DFT results

According to optB88-vdW, W2Ti2SeSTe6 (#6) has a theoretical energy gap of 0.00 eV.
According to DFT-r2SCAN, Fe3Pt3PdNi5 (#6) (uniaxial ε_[100] = +1.5%, ε⊥ = 0) has a theoretical energy gap of 0.00 eV.
At the GW (G0W0 from PBE) level, Ga2PAs (#156) shows a theoretical energy gap of 1.19 eV. Measurements on GaP0.5As0.5 (alloy, F-43m) find a band gap of 2.05 eV.
At the PBE0@PBE level, CaZnO2 (#115) (+1.5% biaxial strain parallel to (001), zero out-of-plane strain) shows a theoretical energy gap of 3.41 eV.
According to HSE06@PBE, WMoO6 (#99) (+2% biaxial strain parallel to (001), zero out-of-plane strain) has a theoretical energy gap of 1.76 eV.
At the DFT (LDA) level, an ultrathin sheet of InI shows a theoretical energy gap of 2.04 eV.
At the TPSS level, high quartz (SiO2) shows a theoretical energy gap of 6.04 eV. Measurements on SiO2 (quartz, P3121) find a band gap of 9.0 eV (approximate).
According to DFT-r2SCAN, TiMoRu3Co3 (#99) has a theoretical energy gap of 0.00 eV.
According to GW (G0W0 from LDA), WMoS2Se2 (#187) (biaxially strained by +3% in the (0001) plane) (remark: doubtful) has a theoretical energy gap of 0.39 eV. Experiment gives WMoS2Se2 (alloy, P63/mmc) an optical gap of 1.74 eV (nanostructure, UV-Vis absorbance).
At the DFT (LDA) level, cubic CsPbF3 (#221) (biaxially strained by -0.75% in the (001) plane) shows a theoretical energy gap of 2.45 eV.
According to DFT-PBEsol, TiO2 (#137) (keeping the ZrO2 lattice) has a theoretical energy gap of 1.66 eV. Experiment gives unstrained TiO2 (anatase, I41/amd) a band gap of 3.3 eV (298 K, stated as direct).
According to HSE06@PBE, alpha-Al2O3 (biaxially strained by -2.4% in the (0001) plane) has a theoretical energy gap of 8.17 eV. As measured, unstrained Al2O3 (corundum, R-3c) has a band gap of 9.1 eV (300 K, normal-incidence specular reflectance).
At the DFT-PBEsol level, monoclinic Ag3VO4 (+3% biaxial strain parallel to (001), zero out-of-plane strain) shows a theoretical energy gap of 0.97 eV.
According to r²SCAN+rVV10, InBr (#63) has a theoretical energy gap of 1.23 eV. In experiments on it, the band gap is 2.13 eV (an indirect exciton gap, at 2 K, by wavelength-modulated absorption, on a single crystal).
According to GW (G0W0 from PBE), WZ GaAs has a theoretical energy gap of 0.95 eV. Experiment gives GaAs (sphalerite, F-43m) a band gap of 1.42 eV (298 K).
At the DFT-HSE06 level, ZnSnO2 (Pm) (at 16 GPa) shows a theoretical energy gap of 0.00 eV.